* cubic perovskite CsCaF3 (Pm-3m): PBEsol Hill shear modulus 29.45 GPa, Hill-averaged Young's modulus 74.76 GPa, second-order elastic constant C11 109.0 GPa, second-order elastic constant C12 26.45 GPa, second-order elastic constant C44 23.44 GPa [measured: shear modulus = 30.6 GPa (Voigt average of measured elastic constants), C11 = 102 GPa, C12 = 25.3 GPa, C44 = 25.5 GPa]
* alpha-beryllium sulphate: PBEsol Hill shear modulus 33.25 GPa, Hill-averaged Young's modulus 74.36 GPa, second-order elastic constant C11 81.21 GPa, second-order elastic constant C12 -21.40 GPa, second-order elastic constant C13 25.94 GPa
* Ir3Sn2S2 (R-3m, no. 166): SevenNet-l3i5 (machine-learned potential) Hill shear modulus 35.05 GPa, Hill-averaged Young's modulus 94.92 GPa, second-order elastic constant C11 170.9 GPa, second-order elastic constant C12 101.7 GPa, second-order elastic constant C13 71.03 GPa, second-order elastic constant C33 153.8 GPa
* Li2AlGaTe4 (I-4, no. 82): PET-OMAD-S (machine-learned potential) Hill shear modulus 10.76 GPa, Hill-averaged Young's modulus 28.66 GPa, maximum phonon frequency at Γ (simulation cell) 325.8 cm⁻¹, formation energy referenced to the I-42d phases of LiGaTe2 and LiAlTe2 0.703 meV/atom, Hill-averaged Poisson ratio 0.332, longitudinal acoustic velocity (polycrystalline average) 3.123 km s⁻¹
* SiGe (P-6m2, no. 187), (0001)-plane biaxial strain: +1.2%: PBEsol Hill shear modulus 54.86 GPa, Hill-averaged Young's modulus 132.1 GPa, second-order elastic constant C11 155.5 GPa, second-order elastic constant C12 37.86 GPa, second-order elastic constant C13 25.16 GPa
* brucite MgH2O2 (P-3m1, no. 164), external pressure of 3 GPa: PBE+D3(BJ) Hill shear modulus 51.04 GPa, Hill-averaged Young's modulus 124.7 GPa, second-order elastic constant C11 183.8 GPa, second-order elastic constant C12 55.52 GPa, second-order elastic constant C13 26.78 GPa [measured: MgH2O2 (P-3m1) at ambient pressure: shear modulus = 35.8 GPa (Brillouin elastic constants); MgH2O2 (brucite (CdI2-type, trigonal), P-3m1) at ambient pressure: C12 = 44.4 GPa (single crystal, 300 K, Brillouin spectroscopy); MgH2O2 (brucite, trigonal, P-3m1) at ambient pressure: C11 = 156.7 GPa (single crystal, 300 K, Brillouin scattering), C13 = 12 GPa (single crystal, 300 K, Brillouin scattering)]
* marcasite FeTe2 (Pnnm): PBEsol Hill shear modulus 81.68 GPa, Hill-averaged Young's modulus 196.8 GPa, Hill-averaged Poisson ratio 0.205, longitudinal acoustic velocity (polycrystalline average) 5.101 km s⁻¹, polycrystalline shear wave velocity 3.109 km s⁻¹, θD from the mean sound velocity 374.3 K
* rock salt lithium chloride: PBEsol Hill shear modulus 23.88 GPa, Hill-averaged Young's modulus 58.48 GPa, second-order elastic constant C11 64.08 GPa, second-order elastic constant C12 21.01 GPa, second-order elastic constant C44 25.59 GPa, maximum phonon frequency at Γ (simulation cell) 247.7 cm⁻¹ [measured: shear modulus = 20.04 GPa (rock salt, 300 K, Hill average of single-crystal constants, ultrasonic pulse), Young's modulus = 47.97 GPa (NaCl structure, polycrystal, 298 K, Voigt-Reuss-Hill average of single-crystal constants, from single-crystal elastic constants), C11 = 49.43 GPa (NaCl structure, single crystal, 298 K, adiabatic, ultrasonic), C12 = 23.1 GPa (single crystal, 295 K), C44 = 24.6 GPa (single crystal, 300 K)]
* half-Heusler TiRhSb: PET-OMAD-S (machine-learned potential) Hill shear modulus 51.86 GPa, Hill-averaged Young's modulus 137.9 GPa, second-order elastic constant C11 198.2 GPa, second-order elastic constant C12 103.7 GPa, second-order elastic constant C44 55.20 GPa, Hill-averaged Poisson ratio 0.330
* BiScInN3 (I4mm, no. 107): PET-MAD-S 1.6 (machine-learned potential) Hill shear modulus 69.58 GPa, Hill-averaged Young's modulus 176.0 GPa, second-order elastic constant C11 319.1 GPa, second-order elastic constant C12 77.04 GPa, second-order elastic constant C13 107.0 GPa, second-order elastic constant C33 102.7 GPa
* MgCuP (P6_3/mmc, no. 194): PET-OMat-S (machine-learned potential) Hill shear modulus 27.29 GPa, Hill-averaged Young's modulus 74.21 GPa, second-order elastic constant C11 175.9 GPa, second-order elastic constant C12 110.3 GPa, second-order elastic constant C13 36.71 GPa, second-order elastic constant C33 119.2 GPa
* Li2CaGeO4 (lithium calcium germanate) (I-42m, no. 121): PBEsol Hill shear modulus 47.30 GPa, Hill-averaged Young's modulus 120.5 GPa, second-order elastic constant C11 217.2 GPa, second-order elastic constant C12 50.98 GPa, second-order elastic constant C13 64.92 GPa